{"formula": "MnCoW₂O₈", "sg": "P2", "case": "-1.5% uniaxial strain along [001]", "xc": "GGA-PBEsol", "net magnetization [μ_B/atom]": 0.63}
{"formula": "Cu2In2HfSnO8", "sg": "Imm2", "xc": "r²SCAN", "length of lattice vector a [angstrom]": 6.138, "lattice parameter b [angstrom]": 6.395, "lattice parameter c [angstrom]": 9.159, "ρ [g cm⁻³]": 7.222, "average nearest-neighbor distance [angstrom]": 2.043}
{"formula": "orthorhombic chromium orthovanadate", "xc": "MACE-MPA-0 (machine-learned potential)", "E − E(Cmmm) [meV per atom]": -26.09}
{"formula": "TiMoAlC", "sg": "P6̄m2", "xc": "LAK", "remark": "doubtful: it includes the strain energy of another functional's geometry", "E_f [eV/atom]": -0.50}
{"formula": "Ce4AuAgCu2", "sg": "Pmmm", "xc": "PET-OMat-S (machine-learned potential)", "atomic volume [A^3/atom]": 22.0}
{"formula": "carobbiite (potassium fluoride)", "case": "+1% uniaxial strain along [111]", "xc": "PBE+D3(BJ)", "atomic volume [A^3/atom]": 19.2, "observed": "unstrained KF (Fm-3m): volume 19.11 Å³/atom (diffraction)"}
{"formula": "Ga₂NP", "sg": "R3m", "xc": "GGA-PBEsol", "E_f [eV/atom]": -0.24}
{"formula": "GaS", "case": "sheet", "xc": "DFT-LDA", "ionization energy [eV]": 6.41}
{"formula": "CsRbPb₂I₆", "sg": "P4/mmm", "xc": "DFT-LDA", "theoretical smallest valence-to-conduction band gap at the same k-point [eV]": 1.123}
{"formula": "CdCoF₄", "sg": "Cmmm", "case": "+1.5% shear strain between [001] and [100]", "xc": "GGA-PBEsol", "largest single-site spin moment (m_max) [μB]": 2.616, "ΔE vs. the undeformed cell [meV per atom]": 0.512, "τ [GPa]": 0.532}
{"formula": "ZnHgBr₄", "case": "free-standing 2D crystal", "xc": "GGA-PBEsol", "average nearest-neighbor distance [angstrom]": 2.644, "geometric thickness (center to center of the outermost atoms) [angstrom]": 3.100, "length of lattice vector a [angstrom]": 3.860, "lattice parameter b [angstrom]": 6.768, "average distance from the Zn site to its 6 nearest neighbors [angstrom]": 2.628}
{"formula": "SnCdSeTe", "sg": "R3m", "case": "on the lattice of SnGeSeTe", "xc": "rVV10", "lowest Γ-point phonon frequency excluding acoustic modes (imaginary reported as negative) [1/cm]": 48.09}